First-principles data

- Tl2ThI2Br4 (C2/m, monoclinic): r2SCAN with spin–orbit coupling valence spin splitting 0.00 meV, valence spin splitting coefficient α 0.00 eV Å, conduction spin splitting 0.00 meV, conduction spin splitting coefficient α 0.00 eV Å
- MnGe2F6 (C2/c, monoclinic): r2SCAN+U+rVV10 gap slope with pressure -405 meV/GPa, theoretical gap slope with log volume 3.61 eV, theoretical least direct gap slope with log volume 3.83 eV, log moment slope with log volume 0.01, hydrostatic bulk modulus 8.9 GPa
- francium rubidium antimonide FrRb2Sb (Fm-3m, cubic): r2SCAN+rVV10 nearest neighbours (Fr–Rb) 3.85 Å, nearest neighbours (Rb–Sb) 3.85 Å
- Sc8FeCo2 intermetallic (C2/m, monoclinic): r2SCAN states at the Fermi level 1.09 per eV per atom
- Zr2Pd4Al3 intermetallic (C2/m, monoclinic): r2SCAN nearest neighbours (Pd–Al) 2.51 Å, nearest neighbours (Zr–Pd) 2.70 Å
- iron boride FeB4 (Immm, orthorhombic): r2SCAN shear modulus 220 GPa, Young's modulus 525 GPa, Poisson ratio 0.19, density 4.56 g/cm³, hydrostatic bulk modulus 275 GPa, universal anisotropy index 0.58 [experiment: FeB4 (orthorhombic Pnnm): bulk modulus 252 GPa (300 K, single crystal X-ray diffraction in diamond anvil cell)]
- Gd2CBr (P6_3/mmc, hexagonal): r2SCAN bulk modulus 72 GPa
- lanthanum rhodium aluminum germanide La2Rh4AlGe3 (P-4m2, tetragonal): r2SCAN field gradient Vzz (La) 3.79 ×10²¹ V/m², field gradient's asymmetry (La) 0.00, quadrupole coupling size (La) 18.9 MHz, highest NQR line (La) 4.04 MHz, field gradient Vzz (Al) -0.98 ×10²¹ V/m², field gradient's asymmetry (Al) 0.00
- cesium calcium lead fluoride Cs3Ca2PbF9 (P-3m1, trigonal): r2SCAN electrons per atom (filled shells, Cs 5p) 5.9, band centre from the valence band top (filled shells, Cs 5p) -6.16 eV, electrons per atom (filled shells, Pb 6s) 1.9, band centre from the valence band top (filled shells, Pb 6s) -4.25 eV, electrons per atom (filled shells, Pb 6p) 0.7, band centre from the valence band top (filled shells, Pb 6p) -3.37 eV
- Cs4Li2BiSb (P-6m2): r2SCAN+rVV10 shifted to the HSE06 gap refractive index at 589 nm (across c) 2.77, refractive index at 589 nm (along c) 3.60
- MgRhPd6 intermetallic (P4/mmm, tetragonal): r2SCAN electrons per atom (filled shells, Rh 4d) 8.2, band centre from the Fermi level (filled shells, Rh 4d) -2.47 eV, electrons per atom (filled shells, Pd 4d) 9.3, band centre from the Fermi level (filled shells, Pd 4d) -2.72 eV
- TiRhPdCu intermetallic (Pmmm, orthorhombic): r2SCAN unscreened plasma energy of free electrons 2.76 eV, least unscreened plasma energy over polarisations 2.46 eV, lowest plasmon 8.89 eV, sunlight absorbed by an opaque piece 38 %, daylight through a 10 nm film 7 %, width of hyperbolic range 0.00 eV
- SrFeAl4 intermetallic (Pmma, orthorhombic): r2SCAN elastic constant (C44) 57.8 GPa, elastic constant (C55) 34.4 GPa, elastic constant (C66) 79.7 GPa
- Ca2MgAsP (Cmc2_1, orthorhombic): r2SCAN bulk modulus 51 GPa
- LaPdAuIn intermetallic (R3m, rhombohedral): r2SCAN volume 23.2 Å³ per atom
- SrIn2Se4 (Cccm): r2SCAN+rVV10 shifted to the HSE06 gap refractive index at long wavelengths 2.51, electronic permittivity 6.28, refractive index at 589 nm 2.71, birefringence at long wavelengths 0.228, birefringence at 589 nm 0.285, onset of direct absorption at 1 per μm 2.79 eV
- barium lanthanum magnesium telluride Ba3La3MgTe8 (R-3m, rhombohedral): r2SCAN+rVV10 mean interband ε2 from 800 to 2500 nm 0.40
- Sc2VCo3 intermetallic (R-3m, rhombohedral): r2SCAN electrons per atom (filled shells, Sc 3d) 2.0, band centre from the Fermi level (filled shells, Sc 3d) -1.99 eV, electrons per atom (filled shells, V 3d) 4.0, band centre from the Fermi level (filled shells, V 3d) -2.11 eV, electrons per atom (filled shells, Co 3d) 7.9, band centre from the Fermi level (filled shells, Co 3d) -1.88 eV
- MgTiIr2 intermetallic (P4/mmm, tetragonal): r2SCAN theoretical band gap 0.00 eV
- lanthanum zirconium telluride La2ZrTe5 (Pnma, orthorhombic): r2SCAN+rVV10 volume 30.8 Å³ per atom
- CaYb(CN2)Br2 (Cm, monoclinic): r2SCAN nearest neighbours (C–N) 1.23 Å, nearest neighbours (Ca–N) 2.47 Å, nearest neighbours (Yb–N) 2.47 Å, nearest neighbours (Ca–Br) 2.98 Å, nearest neighbours (Yb–Br) 2.98 Å
- Cs2Hg2Te2S (C2/m, monoclinic): r2SCAN+rVV10 electron mass (along b) 0.17 m_e, electron mass (at 14° from the normal to the bc plane) 0.36 m_e, electron mass (at 14° from c) 2.9 m_e
- sodium strontium ruthenium oxide NaSr3RuO6 (R-3c, rhombohedral): r2SCAN mean electron effective mass 9.30 electron masses
- K3BiAs6Se12 (P-3, trigonal): r2SCAN+rVV10 shifted to the HSE06 gap refractive index at long wavelengths 2.84, electronic permittivity 8.09, refractive index at 589 nm 3.34, birefringence at long wavelengths 0.393, birefringence at 589 nm 0.488, onset of direct absorption at 1 per μm 2.25 eV
- LaPt3Zn2 intermetallic (P6/mmm, hexagonal): r2SCAN absorption of a small sphere in water (400 to 700 nm) 19 μm²/μm³, absorption of a small sphere in water (700 to 1350 nm) 4.4 μm²/μm³
- Y6AgAu5 intermetallic (Cmmm, orthorhombic): r2SCAN interband ε2 (0.5 eV) 61, interband ε2 (0.75 eV) 49, interband ε2 (1 eV) 27, interband ε2 (1.25 eV) 11, interband ε2 (1.5 eV) 6.0, interband ε2 (2 eV) 5.1
- Ti2FeAu intermetallic (P4/mmm, tetragonal): r2SCAN formation energy -0.33 eV per atom
- tungsten chromium boride W3CrB2 (Fmm2, orthorhombic): r2SCAN density 14.8 g/cm³
- calcium cobalt ruthenium carbide CaCoRuC2 (I-4m2, tetragonal): r2SCAN mean Bader charge (Ca) 1.43 e, mean Bader charge (Co) 0.38 e, mean Bader charge (Ru) 0.38 e, mean Bader charge (C) -1.09 e
- AgIO4 (I4_1/a, tetragonal): r2SCAN with spin–orbit coupling valence spin splitting 0.00 meV, valence spin splitting coefficient α 0.00 eV Å, conduction spin splitting 0.00 meV, conduction spin splitting coefficient α 0.00 eV Å
- Rh3PtGa4 intermetallic (I4/mmm, tetragonal): r2SCAN states at the Fermi level per eV per atom of its element (Rh 4d) 0.82, states at the Fermi level per eV per atom of its element (Pt 5d) 0.36, states at the Fermi level per eV per atom of its element (Ga 4s) 0.089, states at the Fermi level per eV per atom of its element (Ga 4p) 0.24
- Ti4V(PO4)6 (R-3, rhombohedral): r2SCAN+U field gradient Vzz (V) -1.13 ×10²¹ V/m², field gradient's asymmetry (V) 0.00, quadrupole coupling size (V) 1.42 MHz, highest NQR line (V) 0.305 MHz, field gradient Vzz (P) -1.68 ×10²¹ V/m², field gradient's asymmetry (P) 0.57